Calculated properties

[hybrid DFT (HSE06)] BaAuSnGe2 (I4mm): theoretical Eg = 0.00 eV
[optB88-vdW] BeZnS2 (P-4m2): average volume per atom = 17.1 Å³ per atom
[HISS] BaTa2O6 (Pbam): B0 = 144 GPa
[optB86b-vdW] Rh2NiIn4 (I4/mmm): average volume per atom = 18.2 Å³ per atom
[DFT-LDA] LuCuO2 (R-3m), +2% (10-10) biaxial strain: energy relative to the unstrained structure = 9.975 meV atom⁻¹, average in-plane stress (tensile positive) = 5.792 GPa
[HSE06+D3(BJ)] GaS (R-3m): average volume per atom = 20.9 Å³ per atom; vs experiment: GaS (P63/mmc): volume = 21.57 Å³/atom (diffraction)
[MS0] ZrAuIn (P63/mmc): density of states within about 0.2 eV of the Fermi energy = 0.292 states/eV per atom
[DFT (r2SCAN)] Ag3VS3Se (R3m): theoretical Eg = 0.82 eV
[SevenNet-0 (machine-learned potential)] NaGaO2 (R-3m): E_form = -1.58 eV/atom
[DFT (r2SCAN)] ZrAgGa2 (P4/mmm): theoretical Eg = 0.00 eV
[BLYP] Zr3VC4 (Cmmm): density of states within about 0.2 eV of the Fermi energy = 0.393 states/eV per atom
[rVV10] ThOHBr (R-3m): hole effective mass (harmonic mean over directions) = 0.756 m0, G_Hill = 29.31 GPa, Young's modulus (Voigt–Reuss–Hill average) = 73.39 GPa, C11 = 161.8 GPa, C12 = 41.68 GPa
[DFT (PBEsol)] SrPbMgO2ICl (Cm): theoretical Eg^dir = 2.978 eV
[DFT (PBEsol)] Ba2Cd4P2SbAs (I4mm) (remark: without LO-TO splitting): top zone-centre optical mode = 277 1/cm
[rSCAN] PbSnO3 (R-3), under 3 GPa: theoretical Eg^dir = 3.460 eV; vs experiment: PbSnO3 (Fd-3m) at ambient pressure: band gap = 2.8 eV (powder, UV-vis diffuse reflectance)
[DFT (r2SCAN)] Y3SbTe2 (P-3m1): bulk resistivity at room temperature = 35.4 μΩ cm
[RPA@r2SCAN] ZnPbTe2 (P-4m2) (remark: doubtful: the cell and its end members may not have kept one structure): mixing enthalpy with respect to F-43m ZnTe and F-43m PbTe = 61.95 meV atom⁻¹
[DFT (PBEsol)] Sc2InAlN4 (R3m), +1.5% (0001) biaxial strain: energy relative to the unstrained structure = 6.992 meV atom⁻¹, average in-plane stress (tensile positive) = 6.997 GPa
[SevenNet-l3i5 (machine-learned potential)] Zr3TaC (Pm-3m): average volume per atom = 19.5 Å³ per atom
[SevenNet-0 (machine-learned potential)] IrRhPt10 (I4/mmm), under 1.5 GPa (remark: without LO-TO splitting): top zone-centre optical mode = 166 1/cm
[r2SCAN+rVV10] InGa5BAs7 (R3m): E_form = -0.26 eV/atom
[SCAN+rVV10] Al2Ga2Sb3As (P3m1) (remark: doubtful: the cell isn't fully relaxed): E_form = -0.22 eV/atom
[SevenNet-l3i5 (machine-learned potential)] CoNiCu8 (P2/m) (remark: without LO-TO splitting): top zone-centre optical mode = 285 1/cm
[PET-OMAD-S (machine-learned potential)] chalcopyrite CuGaSe2, under 1 GPa: Tr(κL)/3 at 300 K = 7.773 W m⁻¹ K⁻¹, lattice thermal conductivity κ⊥ (normal to c) at 300 K = 7.687 W m⁻¹ K⁻¹, lattice thermal conductivity in the c direction at 300 K = 7.944 W m⁻¹ K⁻¹, directionally averaged lattice thermal conductivity at 300 K without isotope scattering = 7.848 W m⁻¹ K⁻¹
[DFT (PBEsol)] NaAlS2 (C2/c): conduction-band effective mass = 0.27 m0
[DFT (r2SCAN)] Cs2ThIBr5 (Cm): average ε∞ = 3.077, long-wavelength index of refraction (isotropic average) = 1.754
[mBEEF] RuPt2AgAl2 (P-4m2): density of states within about 0.2 eV of the Fermi energy = 0.688 states/eV per atom
[MACE-MPA-0 (machine-learned potential)] VTa3Nb2C6 (P3m1): lowest Γ-point phonon frequency excluding acoustic modes (imaginary reported as negative) = 78.98 1/cm
[DFT (PBEsol)] ZnSiN2 (P3m1): C13 = 92.73 GPa, C33 = 404.8 GPa, C44 = 73.69 GPa, Hill-averaged Poisson ratio = 0.281, speed of sound (longitudinal, polycrystalline) = 8.030 km/s, transverse acoustic velocity vT in polycrystalline form = 4.429 km/s
[BEEF-vdW] ZnIn3PTe3Se (P1): E_form = -0.38 eV/atom
[hybrid DFT (HSE06)] Cd5S2SeTe2 (I-4m2) (remark: doubtful: it includes the strain energy of another functional's geometry): E_form = -0.68 eV/atom
[hybrid DFT (HSE06)] Fe4AsP (Imma) (remark: not the ground state; doubtful: it relaxed to a cell whose proportions differ from the given one's by over 8%): theoretical Eg = 0.00 eV